DFT results

a Fm-3m NaCl (100)/P4/nmm TmOI (001) stack, fit 2 was studied in r2SCAN+rVV10 with HSE06 band edges (remark: 4f levels left out), where its Ev(NaCl) - Ev(TmOI) equals -1.02 eV and its Ec(NaCl) - Ec(TmOI) equals 1.65 eV.
Within r2SCAN+rVV10 with HSE06 band edges, a P4_2/nmc ZrO2 (101)/P4_2/nmc HfO2 (101) stack is found to have an Ev(ZrO2) - Ev(HfO2) of -0.0891 eV and an Ec(ZrO2) - Ec(HfO2) of -0.701 eV.
the Fm-3m Al (100)/P6_3/mmc PdTe (10-10) interface was studied in r2SCAN+rVV10, where its ideal work of separation (W_sep) equals 1.87 J/m2, its shortest nearest-neighbor distance across the interface equals 2.45 Å and its CPD equals -0.630 eV.
the Pm-3m RuAl (110)/P6_3mc AlN (11-20) interface, fit 2 was studied in r2SCAN+rVV10 (remark: this method failed a lab check: work of separation), where its ideal work of separation (W_sep) equals 2.49 J/m2.
PbHg3CdZn4Sn3O16 (space group P2) was studied in HSE, where its calculated smallest direct gap equals 1.23 eV and its calculated electronic band gap Eg with SOC included equals 1.18 eV.
Within r²SCAN, YZr8Al3 (space group P4/mmm) (partner: MgO(001)) is found to have a r²SCAN work of adhesion Wad with MgO(001) of 1.71 J/m2.
Within r²SCAN, the Pd–BeTe (001) interface is found to have an interfacial energy of -0.501 J/m2.
Within r2SCAN+rVV10 with HSE06 band edges, a Pna2_1 MgSiN2 (010)/Pna2_1 ZnSiN2 (010) stack is found to have an Ev(MgSiN2) - Ev(ZnSiN2) of -0.223 eV and an Ec(MgSiN2) - Ec(ZnSiN2) of 0.486 eV.
Within r²SCAN, V5AlC2 (space group Immm) is found to have a r²SCAN work of adhesion Wad with MgO(001) of 1.13 J/m2.
the I4/m Ta4N5 (001)/Ia-3 Sc2O3 (100) interface was studied in r2SCAN+rVV10, where its shortest nearest-neighbor distance across the interface equals 2.02 Å and its interfacial dipole energy equals 1.35 eV.
Within r²SCAN, HfTi3Fe4Sb4 (space group Pm) is found to have a calculated VBM–CBM gap of 0.00 eV.
Within r2SCAN+rVV10, Fm-3m CaS(100) on Fm-3m BaTe(100) is found to have an ideal work of separation (W_sep) of 0.383 J/m2, a shortest nearest-neighbor distance across the interface of 3.25 Å and an interfacial dipole energy of -0.0643 eV.
a Pm-3m KMgF3 (100)/I4/mmm K2MgH4 (001) stack, fit 2 was studied in r2SCAN+rVV10 with HSE06 band edges, where its Ev(KMgF3) - Ev(K2MgH4) equals -4.61 eV and its Ec(KMgF3) - Ec(K2MgH4) equals 0.587 eV.
Within r2SCAN+rVV10, the R-3m MoB2 (01-12)/P6_3mc InN (0001)B interface, fit 3 is found to have a shortest nearest-neighbor distance across the interface of 1.44 Å and an interfacial dipole energy of -1.02 eV.
Within r2SCAN+rVV10 with HSE06 band edges, Pm-3m BaSnO3(100) on P4/nmm NdSF(001) (remark: 4f levels left out) is found to have an Ev(BaSnO3) - Ev(NdSF) of -0.975 eV and an Ec(BaSnO3) - Ec(NdSF) of -0.445 eV.
Fm-3m SrO(100) on Pm-3m BaSnO3(100) was studied in r2SCAN+rVV10, where its ideal work of separation (W_sep) equals 1.38 J/m2, its shortest nearest-neighbor distance across the interface equals 2.22 Å and its interfacial dipole energy equals -2.75 eV.
Within r²SCAN, a NbW9(010) slab (space group Cmmm) is found to have a work function Φ of 4.78 eV.
Within r2SCAN+rVV10, the P6_3/mmc NbSe2 (0001)/P6/mmm SrPd5 (0001) interface, fit 3 is found to have an ideal work of separation (W_sep) of 1.95 J/m2, a shortest nearest-neighbor distance across the interface of 2.35 Å and a CPD of 1.97 eV.
Within r2SCAN+rVV10, the P6/mmm ScB2 (11-20)/P6_3mc GaN (11-20) interface is found to have a shortest nearest-neighbor distance across the interface of 1.55 Å and an interfacial dipole energy of 0.0728 eV.
a F-43m ZnSe (110)/Pnma SrCO3 (001) stack was studied in r2SCAN+rVV10 with HSE06 band edges, where its Ev(ZnSe) - Ev(SrCO3) equals 1.44 eV and its Ec(ZnSe) - Ec(SrCO3) equals -2.62 eV.
Within r2SCAN+rVV10 with HSE06 band edges, P4/nmm LaOF(001) on Pm-3m SrTiO3(100) is found to have an Ev(LaOF) - Ev(SrTiO3) of 0.635 eV and an Ec(LaOF) - Ec(SrTiO3) of 3.69 eV.
Within r2SCAN+rVV10, the F-43m GaP (110)/I-42d CuAlS2 (110) interface is found to have an ideal work of separation (W_sep) of 1.69 J/m2, a shortest nearest-neighbor distance across the interface of 2.21 Å and an interfacial dipole energy of -0.115 eV.
Within r2SCAN+rVV10, InGaAl2N4 (space group Pmn21) is found to have a shear modulus G of 102 GPa and a Young's modulus of elasticity of 259 GPa.
In the lab, ZrAl3 (tetragonal, I4/mmm) shows a density of 4.1 g/cm³. L12 ZrAl3 (space group Pm-3m) was studied in r²SCAN, where its density ρ equals 4.19 g/cc, its energy above the convex hull of competing phases equals 24 meV/atom, its energy of cohesion equals 4.62 eV/atom and its total density of states (TDOS) at EF equals 0.42 per eV per atom.
the C2/c SrGeO3 (10-1)/P-3m1 CaMg2As2 (0001) interface was studied in r2SCAN+rVV10, where its ideal work of separation (W_sep) equals 0.918 J/m2, its shortest nearest-neighbor distance across the interface equals 1.94 Å and its interfacial dipole energy equals 0.412 eV.
Within r2SCAN+rVV10 with HSE06 band edges, a Fm-3m NaBr (110)/I4_1/a SrAu2O4 (100) stack is found to have an Ev(NaBr) - Ev(SrAu2O4) of -1.57 eV and an Ec(NaBr) - Ec(SrAu2O4) of 0.638 eV.
Within r²SCAN, Ca3MgHf3ZrO12 (space group P1) is found to have a density ρ of 6.45 g/cc, an energy above the convex hull of competing phases of 45 meV/atom and an energy of cohesion of 6.90 eV/atom.
Measurements on NbN (P63/mmc) find a volume of 10.55 Å³/atom (diffraction). Within r²SCAN, δ′-NbN (space group P6_3/mmc) is found to have an average volume per atom of 10.7 Å³/atom.
P6/mmm BaAg5(0001) on Fm-3m NaBr(100) was studied in r2SCAN+rVV10 (remark: this method failed a lab check: work of separation), where its ideal work of separation (W_sep) equals 0.379 J/m2.
a Pt3Ti electrode on a-ZrO2 was studied in r²SCAN (remark: a learned potential made the glass), where its vacuum work function of the separated metal slab equals 4.57 eV and its work of separation with slabs frozen at the interface geometry equals 2.02 J/m2.
the Pnma BaCu2S2 (001)/Pnma BaCu2Se2 (001) interface was studied in r2SCAN+rVV10, where its ideal work of separation (W_sep) equals 1.85 J/m2, its shortest nearest-neighbor distance across the interface equals 2.28 Å and its interfacial dipole energy equals -0.0517 eV.
RhPtBe4 (space group F222) was studied in r²SCAN, where its compression modulus equals 194 GPa.